First-principles data

NaRhSe2 (P-3m1) was studied in r2SCAN, where its ΔHf equals -0.86 eV per atom.
Within HSE03, Lu2AgP2O (C2/m) is found to have a computed direct band gap of 0.320 eV.
Within r2SCAN+SOC, Cs4Cu2AuAg (Pmm2) (remark: doubtful: it includes the strain energy of another functional's geometry) is found to have an alloy formation enthalpy from the Pmm2 parent compounds Cs4Au3Ag and Cs4Cu3Ag of -16.15 meV per atom.
In experiments on Ga4Ba (I4/mmm), the volume is 22.48 Å³/atom (diffraction). Within MS-B86bl, Ga4Ba (I4/mmm, No. 139) is found to have a cell volume per atom of 22.8 Å3/atom.
Within PET-OMAD-S (machine-learned potential), BiSrAsO6 (P312, No. 149) (+2.4% isotropic strain within the (0001) plane) (remark: without LO-TO splitting) is found to have a maximum zone-center phonon frequency (no LO-TO splitting) of 619 cm-1.
D019 GaFe3 (+1.6% strain along the [0001] axis, no transverse cell relaxation) was studied in HSE06 (remark: doubtful), where its lowest zone-center optical phonon frequency (negative if imaginary) equals 80.81 cm-1.
Experimentally, Se (trigonal) at ambient pressure has a band gap of 1.8 eV (300 K, direct). Se (C2/m) (at 1 GPa) was studied in LC-ωPBE, where its computed E_gap equals 4.35 eV.
Experiment gives unstrained Ag3PS4 (Pmn21) a volume of 21.32 Å³/atom (diffraction). Ag3PS4 (Pmn21) (+1.5% biaxial strain in the (001) plane) was studied in HISS, where its cell volume per atom equals 22.2 Å3/atom.
Within r2SCAN, Al4GaN2P3 (I-4m2, No. 119) is found to have a ΔHf of -0.79 eV per atom.
Within PBEsol, Ca6AlGa3As8 (P1) is found to have a polycrystalline longitudinal sound velocity of 4.679 km s⁻¹, an isotropic aggregate VS of 2.673 km s⁻¹ and a Debye temperature from elastic constants of 308.1 K.
Within PBEsol, ScPtPd2 (P4/mmm) is found to have a C13 of 150.3 GPa, a C33 of 261.4 GPa, a C44 of 109.9 GPa, a Hill-averaged Poisson ratio of 0.307, a polycrystalline longitudinal sound velocity of 4.932 km s⁻¹ and an isotropic aggregate VS of 2.602 km s⁻¹.
GaPtTi6 (Pm-3, No. 200) was studied in LDA+SOC, where its mean density of states in a window of roughly ±0.2 eV centred on EF equals 1.347 states/eV per atom.